With DFT-HSE06, we obtain for monoclinic Y$_{4}$AsP$_{2}$Se (P2/m) (+1.5% biaxial strain in the (001) plane) a theoretical band-gap energy of 0.00 eV.
With TASK, we obtain for tetragonal Al$_{2}$SiSe (I$\bar{4}$2d) (on the lattice of Al2SiTe) a theoretical band-gap energy of 2.21 eV.
In experiments on HgS (P3221), the band gap is 2.27 eV (roughly, an optical gap, at an unstated temperature). Calculations on rock-salt HgS (Fm-3m) with DFT-HSE06 yield a theoretical band-gap energy of 0.00 eV.
With N12, we obtain for trigonal V$_{3}$Hf$_{3}$C$_{2}$N$_{4}$ (P3m1) a theoretical band-gap energy of 0.00 eV.